Calculated properties

According to PBEsol, Cr₂VTe₄ (No. 12) (-2% (001) biaxial strain) has a near-Fermi-level density of states (DOS, window half-width ≈ 0.2 eV) of 0.570 states/eV per atom, a spin polarisation of the electronic states near the Fermi level of 35.42 %, a largest local magnetic moment (spin contribution) of 2.868 Bohr magnetons, a strain-induced change in total energy of 7.142 meV atom⁻¹ and an average of the two in-plane principal stresses (tension taken as positive) of -2.650 GPa.
At the PBEsol level, ZrTi₂N₃ (No. 71) (+1% (001) biaxial strain) shows a near-Fermi-level density of states (DOS, window half-width ≈ 0.2 eV) of 0.417 states/eV per atom, a strain-induced change in total energy of 3.414 meV atom⁻¹ and an average of the two in-plane principal stresses (tension taken as positive) of 5.511 GPa.
According to PBEsol, CdSc₂O₄ (No. 227) has a conduction-band effective mass of 0.35 m_0.
At the r2SCAN level, ordered InP₀.₂₅As₀.₅Sb₀.₂₅ (No. 156) (P3m1-ordered, unlike-pair fraction 30%) shows an E − E(P3m1 order, 20% unlike pairs) of 0.174 meV atom⁻¹.
At the PBEsol level, CaO2 (I4/mmm) shows a cell volume per atom of 12 Å^3/atom.
According to PBEsol, PdPtNi₆Si₈ (No. 6) has a near-Fermi-level density of states (DOS, window half-width ≈ 0.4 eV) of 0.274 states/eV per atom.
At the PBEsol level, GeSnO4 (Cmmm) (-1.5% uniaxial strain along [010]) shows a strain-induced change in total energy of 3.400 meV atom⁻¹ and a σ_uniaxial (tensile > 0) of -6.367 GPa.
At the CHGNet 0.3.0 (machine-learned potential) level, wurtzite SiC (+0.75% (0001) biaxial strain) shows a strain-induced change in total energy of 1.204 meV atom⁻¹ and an average of the two in-plane principal stresses (tension taken as positive) of 2.307 GPa.
According to HSE06@PBE, ordered CsInBr₁.₅Cl₁.₅ (No. 42) has a calculated band-gap energy of 1.4 eV.
According to r2SCAN, KRbCd₂O₃ (No. 166) (at a pressure of 3 GPa) has a cell volume per atom of 23 Å^3/atom.
According to PET-OMat-S (machine-learned potential), ordered Na₀.₅Li₀.₅CuSe (No. 99) has a cell volume per atom of 18 Å^3/atom.
According to WC, Ag (C2/m) has a near-Fermi-level density of states (DOS, window half-width ≈ 0.2 eV) of 0.274 states/eV per atom and a mean magnitude of the group velocity on the Fermi surface of 13.87 10⁵ m/s.
According to AM05, BiRu2AlO6 (R3) has a near-Fermi-level density of states (DOS, window half-width ≈ 0.2 eV) of 0.865 states/eV per atom.
According to GFN1-xTB (tight binding), zinc-blende GeC (No. 216) has an elastic stiffness constant C44 of 132.7 GPa, a Hill-averaged Poisson ratio of 0.222, an empirical Vickers hardness estimate of 16.38 GPa, an aggregate compressional wave velocity VP of 7.323 km s⁻¹, a transverse wave speed cT in a polycrystalline solid of 4.379 km s⁻¹ and a ΘD (elastic) of 622.9 K.
According to MACE-MPA-0 (machine-learned potential), TaMo₂ (No. 164) has a wavenumber of the lowest-lying optical phonon at the Brillouin zone centre (negative if imaginary) of 151.3 cm^-1.
According to PBEsol, ThRu2Ge2 (I4/mmm) (remark: without LO-TO splitting) has a highest optical phonon frequency at Γ of 290 cm^-1.
At the PET-OMAD-S (machine-learned potential) level, CdZrH₆ (No. 166) shows an E_f of 0.0 eV/atom.
At the PBEsol level, Fe₅Co₂Ni₃ (No. 10) (-2% [010] uniaxial strain) shows a near-Fermi-level density of states (DOS, window half-width ≈ 0.2 eV) of 0.989 states/eV per atom, a spin polarisation of the electronic states near the Fermi level of -33.75 %, a largest local magnetic moment (spin contribution) of 2.454 Bohr magnetons, a strain-induced change in total energy of 2.953 meV atom⁻¹ and a σ_uniaxial (tensile > 0) of -4.480 GPa.
At the LDA level, CuPt-ordered In₀.₅Al₀.₅P (No. 160) (remark: doubtful: it includes the strain energy of another functional's geometry) shows a total-energy difference E − E(ordered P4̄m2) of 13.56 meV atom⁻¹.
At the rSCAN level, Mn6Ga2CN (P4/mmm) (-0.75% uniaxial strain along [001]) shows a calculated band-gap energy of 0.0 eV.
According to GW (G0W0 from PBE), ordered Cd₀.₂₅Zn₀.₇₅S₀.₅Se₀.₅ (No. 156) has a calculated minimum direct band gap of 1.498 eV.
In the lab, unstrained MoGe2 (Pnma) shows a volume of 15.65 Å³/atom (diffraction). According to SevenNet-0 (machine-learned potential), orthorhombic MoGe₂ (+3% [001] uniaxial strain) has a cell volume per atom of 16 Å^3/atom.
According to PBE, B1 AgF has a mean magnitude of the group velocity on the Fermi surface of 2.005 10⁵ m/s.
According to SevenNet-0 (machine-learned potential), Li₃AsO₄ (No. 139) has an elastic stiffness constant C44 of 88.19 GPa, a Hill-averaged Poisson ratio of 0.177, an aggregate compressional wave velocity VP of 7.081 km s⁻¹, a transverse wave speed cT in a polycrystalline solid of 4.436 km s⁻¹ and a ΘD (elastic) of 703.9 K.
According to PBEsol, BeZn₃Se₄ (No. 156) has a cell volume per atom of 21 Å^3/atom.
According to PET-OMat-S (machine-learned potential), Pt2VSi (P21/m) has a wavenumber of the lowest-lying optical phonon at the Brillouin zone centre (negative if imaginary) of 66.14 cm^-1.
At the PBEsol level, PtNiSi (No. 216) (at a pressure of 10 GPa) shows a cell volume per atom of 14 Å^3/atom.
At the PBEsol level, Na₂H₂BiI (No. 6) shows a calculated band-gap energy of 0.4 eV.
In experiments on unstrained AgCl (Fm-3m), the static permittivity is 11.15 (295 K). At the PBE level, B3 AgCl (+3% [110] uniaxial strain) (remark: doubtful) shows a total (electronic + ionic) dielectric constant of 8.
At the PBE+D3(BJ) level, Al₂NP (No. 160) (sheared by +1.12% between the [0001] and [11̄00] axes) (remark: without LO-TO splitting) shows a highest optical phonon frequency at Γ of 646 cm^-1.
At the PBE level, WMoO6 (P4/mmm) (remark: doubtful) shows a near-Fermi-level density of states (DOS, window half-width ≈ 0.2 eV) of 0.068 states/eV per atom.
At the PBEsol level, C2Ge5Si5 (Pm) shows an average distance from the C site to its 4 nearest neighbors of 2.111 Å.